DFT-PBEsol gives tetragonal Th₂AsO₂I (P4mm, tetragonal) a volume of 21.0 Å³ per atom.

PET-OMAD-S (machine-learned potential) predicts that rhombohedral CaCN₂ (calcium cyanamide) (R3̄m, rhombohedral) has a volume of 14.3 Å³ per atom. Measurements on it find a volume of 14.54 Å³/atom (diffraction).

GFN1-xTB (tight binding) gives Ge5Si3 (Pmm2) a volume of 23.4 Å³ per atom.

DFT (LDA) gives hexagonal NbVS₄ (P6̄m2, hexagonal) a volume of 17.3 Å³ per atom.

MACE-MPA-0 (machine-learned potential) gives monoclinic Mg₄ZnSe₅ (C2/m, monoclinic) a volume of 20.5 Å³ per atom.

DFT-PBEsol gives orthorhombic LiCu₂F₅ (Cmcm, orthorhombic) a volume of 12.0 Å³ per atom.

DFT-PBEsol gives trigonal CdHgTe₂ (P3m1, trigonal) (biaxially strained by +1% in the (0001) plane) a volume of 34.9 Å³ per atom.

PET-MAD-S 1.6+D3(BJ) (machine-learned potential) predicts that rhombohedral ZnSnO₃ (zinc metastannate) (R3m, rhombohedral) (biaxially strained by +2.4% in the (0001) plane) has a volume of 11.9 Å³ per atom.

DFT-PBE gives rhombohedral CoAuGa₂Al₂ (R3̄m, rhombohedral) a volume of 17.2 Å³ per atom.

DFT-PBE gives cubic zinc sulfide (biaxially strained by +0.8% in the (001) plane) a volume of 20.4 Å³ per atom. Experimentally, unstrained ZnS (F-43m) has a volume of 19.84 Å³/atom (diffraction).

PET-OMat-S (machine-learned potential) gives tetragonal Ga₂NSb (P4̄m2, tetragonal) a volume of 19.2 Å³ per atom.

DFT-PBE predicts that monoclinic Sn₆As₃I₂Cl (C2/m, monoclinic) has a volume of 30.5 Å³ per atom.

MACE-MPA-0 (machine-learned potential) gives cubic BaTaO₃ (Pm3̄m, cubic) a volume of 14.1 Å³ per atom.

DFT-PBEsol gives alpha-hafnium a volume of 21.6 Å³ per atom. Experiment gives Hf (P63/mmc) a volume of 22.35 Å³/atom (diffraction).

EAM (force field) predicts that bcc tungsten has a volume of 15.8 Å³ per atom. As measured, it has a volume of 15.85 Å³/atom (298 K, diffraction).

DFT-PBE gives orthorhombic In₂PCl (Pmn2₁, orthorhombic) a volume of 26.1 Å³ per atom.